Crystal	Symmetry	Case	Method	Remark	Highest phonon wavenumber at q = 0 (without LO–TO splitting) [cm^-1]	observed
CuPtSb	F-43m	-	LDA	without LO-TO splitting	185	-
CdZnSnO4	No. 74	-	SevenNet-0 (machine-learned potential)	without LO-TO splitting	564	-
Zn2PI	No. 187	-	PBEsol	without LO-TO splitting	224	-
B2 CoAl	No. 221	(001) plane strained biaxially by +1%	PBEsol	without LO-TO splitting	332	-
AsTe	No. 225	(001) plane strained biaxially by -0.5%	PBEsol	without LO-TO splitting	156	-
In3CuS3Te2	P-62m	-	PET-OMAD-S (machine-learned potential)	without LO-TO splitting	369	-
Ni2Fe3	No. 71	-	MACE-MPA-0 (machine-learned potential)	without LO-TO splitting	228	-
ThRu2Ge2	I4/mmm	+1.6% uniaxial strain along [110]	r2SCAN	without LO-TO splitting	282	-
SnWS5	No. 107	-	PBE	without LO-TO splitting	534	-
ordered Si0.5Sn0.5	No. 186	-	WC	without LO-TO splitting	344	-
NbGa3	No. 139	-	PET-MAD-S 1.6 (machine-learned potential)	without LO-TO splitting	243	-
AlSb	Pmmn	+1.6% biaxial strain in the (100) plane, other dimensions held	PBEsol	without LO-TO splitting	202	unstrained AlSb (F-43m): highest zone-centre phonon 319 cm⁻¹ (infrared reststrahlen reflectivity)
MoSi3C4	P3m1	-	PBEsol	without LO-TO splitting	820	-
SnC2O6	C222	-	MACE-MPA-0 (machine-learned potential)	doubtful: it relaxed to a cell whose proportions differ from the given one's by over 8%; without LO-TO splitting	1072	-
RbSr2AsI2	No. 187	-	PBEsol	without LO-TO splitting	169	-
SiC	No. 194	-	PBE	without LO-TO splitting	758	SiC (3-layer polytype, F-43m): highest zone-centre phonon 795 cm⁻¹ (Raman)
LaCrO3	Pnma	-	PBE	not the ground state; without LO-TO splitting	642	-
ordered Cs2Hf0.5Ti0.5Cl6	No. 166	-	PBE	without LO-TO splitting	350	-
CsCl-type AgLa	Pm-3m	+1% biaxial strain in the (001) plane	PBE	without LO-TO splitting	94	-
BiTeCl	P63mc	+2% biaxial strain in the (0001) plane	PET-MAD-S 1.6+D3(BJ) (machine-learned potential)	without LO-TO splitting	187	-
Al4PAsSb2	R3m	-	SevenNet-l3i5 (machine-learned potential)	without LO-TO splitting	404	-
Ag2PbHfO4	P-3m1	-	MACE-MPA-0 (machine-learned potential)	without LO-TO splitting	501	-
β-Sn3N4	P63/m	-	MACE-MPA-0+D3(BJ) (machine-learned potential)	without LO-TO splitting	730	-
CuAlCr4S8	No. 216	(001) plane strained biaxially by -0.75%	PBE	without LO-TO splitting	408	-